[r2SCAN+rVV10] ScIr3B [Pm-3m], (210) slab: E_surf = 2.7 J/m²
[DFT-PBEsol] Ti5Si4 [Pnma]: E_form = -0.9 eV per atom; vs measured: Ti5Si4 (P41212): formation enthalpy -707 kJ/mol, or -0.814 eV/atom (direct reaction calorimetry)
[DFT-r2SCAN] Mn2Si [I4/mmm], (001) slab: vacuum work function = 4.8 eV
[DFT-r2SCAN] ZrIn3 [I4/mmm]: calculated band gap Eg = 0.0 eV
[r2SCAN+rVV10] CsPbIBr2 (cesium lead iodide dibromide) [Pnma]: calculated band gap Eg = 3.0 eV
[B3LYP] Ba7TiW8O32 [I-4] (remark: the magnetic order is undecided): total magnetic moment per atom = 0.0 μB/atom
[DFT-HSE06] AcAlO3 [Pm-3m]: HSE06 conduction-band complexity factor = 2, me* (HSE06, lightest direction) = 0.43 m_0, HSE06 electron effective mass along the heaviest direction = 0.43 m_0, min[E_CB2(k) − E_CB1(k)] for k near the CBM (HSE06) = 0.00 eV, assured electron Fermi-surface complexity factor Nv*K* at the HSE06 level = 2, assured conduction-band density of states effective mass at the HSE06 level = 0.68 m_0
[DFT-r2SCAN] In2Ti2O7 [C2/m]: E_form = -2.6 eV per atom
[DFT-r2SCAN] SrHfO3 [Pnma], neutral Hf vacancy: change in net magnetic moment per vacancy = 0.00 μB
[DFT-r2SCAN] L10 FeNi [P4/mmm], (101) surface (remark: on (101), nearest to Fe): CO2 dissociation barrier starting from the gas-phase molecule at the r2SCAN level = 0.074 eV
[DFT-r2SCAN] WMoB [Fmmm]: E_form = -0.3 eV per atom
[DFT-r2SCAN] Fe3Ir5 [Cmmm], (221) slab: Ead of O using r²SCAN = -0.18 eV, Ead of N using r²SCAN = -0.76 eV, difference in adsorption energies (N minus O) at the r²SCAN level = -0.584 eV
[DFT-HSE06] K5BaNbAs4 [Cc]: calculated minimum direct energy gap = 1.76 eV, calculated band gap with SOC = 1.70 eV
[DFT-r2SCAN] Nd4NiGa18 [I4/mmm], V_Ni^×, nickel-rich environment: energy of formation = 1.7 eV
[r2SCAN+rVV10] LaAuSb2 [P4/nmm], (102) slab: E_surf = 0.9 J/m²
[DFT-HSE06] Ca3Ga2Si3O12 garnet: total magnetic moment per atom = 0.0 μB/atom